Simulation summary

Lu₄S₅O (1 0 0) surface (space group C2), film 9.8 angstroms in thickness | r2SCAN meta-GGA | electron affinity: 2.93 eV
ZrTi₃Si₈ (space group Amm2), neutral vacant Ti site (site 2 of 2), 36-atom host supercell, chemical potentials taken from the elemental phases | DFT (PBEsol) | formation energy E_f: 3.12 eV
In₂Ga₂SSe₃ (space group P3m1), P atom occupying a S lattice site, 1 in every 4 substituted | PBE+D3(BJ) (remark: doubtful) | total magnetic moment per cell: 0.217 μ_B | largest local magnetic moment (spin contribution): 0.028 μ_B
ScAl2GaO6 (space group R3) | DFT (PBE) | hole conductivity effective mass (directional harmonic mean): 1.701 mₑ | energy of mixing ΔE_mix (reference states: Al₃GaO₆ and Sc₃GaO₆, both in space group R3): 34.74 meV per atom
GeSi2C2 (space group R3m) | SevenNet-l3i5 (machine-learned potential) | compression modulus: 147 GPa
zinc-blende GaSb (1 1 0) surface (space group F4̄3m), film 6.6 angstroms in thickness | HSE03 | ionization potential: 4.87 eV; vs expt.: ionisation energy = 4.91 eV ((110) face)
LiPdAgIn (space group F-43m), (110) surface, 6.8 Å film | DFT (PBEsol) | E_surf: 1.08 J m-2
Rb₅H₄Cl (0 0 1) surface (space group I4/mmm), film 12.4 angstroms in thickness | DFT-LDA | ionization potential: 3.80 eV